DFT-r2SCAN predicts that Mg2 Mn1 O6 Sn1 (R3, #146) has a bulk modulus K of 169 GPa. DFT-r2SCAN predicts that Al1 Hf1 Ti1 (P6_3/mmc, #194) has a bulk modulus K of 119 GPa. DFT-r2SCAN predicts that Ge1 O3 Sr1 (P2_1/c, #14) has a bulk modulus K of 74 GPa. In experiments on Ge1 O3 Sr1 (Pm-3m), the bulk modulus is 203 GPa (powder, synchrotron X-ray diffraction at 22-55 GPa). DFT-r2SCAN gives Ge2 In1 Ni3 (P6/mmm, #191) a bulk modulus K of 144 GPa. DFT-r2SCAN predicts that Se4 Si1 Y5 (I4/m, #87) has a bulk modulus K of 79 GPa. DFT-r2SCAN predicts that As2 Hf3 (Pnma, #62) has a bulk modulus K of 143 GPa. DFT-r2SCAN gives Ba2Zn2As3 (C2/m) a bulk modulus K of 48 GPa. DFT-r2SCAN predicts that perovskite SrCeO3 has a bulk modulus K of 123 GPa. Measurements on it find a bulk modulus of 110 GPa (GdFeO3-type perovskite, isothermal, from high-pressure compression). DFT-r2SCAN predicts that Co2 In2 Mn1 (Immm, #71) has a bulk modulus K of 106 GPa. r2SCAN+U predicts that Cr1 O6 Pr1 Te1 (P-31c, #163) has a bulk modulus K of 152 GPa. DFT-r2SCAN predicts that Ga8 Ge1 O14 (Pmc2_1, #26) has a bulk modulus K of 114 GPa. r2SCAN+rVV10 gives Ba2 Ge1 Ir1 (R3m, #160) a bulk modulus K of 22 GPa. DFT-r2SCAN predicts that geikielite (MgTiO3) has a bulk modulus K of 179 GPa. Experiment gives it a bulk modulus of 161 GPa (single crystal, high-pressure single-crystal X-ray diffraction). r2SCAN+rVV10 gives Ag1 Cl6 Ir1 K2 (P-3m1, #164) a bulk modulus K of 17 GPa. DFT-r2SCAN gives Ga2 Mn1 O4 (Imma, #74) a bulk modulus K of 194 GPa. r2SCAN+rVV10 predicts that Mo1 Sc2 (P4/nmm, #129) has a bulk modulus K of 83 GPa. DFT-r2SCAN predicts that Fe2 La1 O7 Sr2 (I4/mmm, #139) has a bulk modulus K of 150 GPa. DFT-PBEsol predicts that B2 Co1 Ta1 (Pnma, #62) has a bulk modulus K of 316 GPa. r2SCAN+rVV10 gives Ga5 N3 S3 (Pmm2, #25) a bulk modulus K of 113 GPa. DFT-r2SCAN predicts that Ca6 Cr2 H1 N6 (R-3, #148) has a bulk modulus K of 95 GPa. DFT-r2SCAN gives Ag1 Zn3 (P6_3/mmc, #194) a bulk modulus K of 103 GPa. DFT-r2SCAN gives Li2LaNb2O7 (I4/mmm) a bulk modulus K of 110 GPa. DFT-r2SCAN gives Bi1 Ca5 Si2 (I4/mcm, #140) a bulk modulus K of 42 GPa. DFT-r2SCAN gives Ti2ZnN MAX phase a bulk modulus K of 153 GPa. DFT-r2SCAN predicts that In4 Mg2 Ti1 (Cmmm, #65) has a bulk modulus K of 57 GPa. r2SCAN+rVV10 gives Bi2 Mn1 S4 (C2/m, #12) a bulk modulus K of 42 GPa. DFT-r2SCAN predicts that Pb2 S1 Se1 (R-3m, #166) has a bulk modulus K of 54 GPa. DFT (LDA) gives Ba1 Li2 Sn1 Te4 (I-42m, #121) a bulk modulus K of 30 GPa. DFT-r2SCAN predicts that BaLa2O4 (Pnma) has a bulk modulus K of 88 GPa. DFT-r2SCAN gives CrAl7 (Cmmm) a bulk modulus K of 96 GPa. DFT-r2SCAN predicts that Bi1 C2 Zr3 (P6_3/mmc, #194) has a bulk modulus K of 147 GPa. DFT-r2SCAN predicts that Be1 Hf1 Te1 (P4/nmm, #129) has a bulk modulus K of 37 GPa.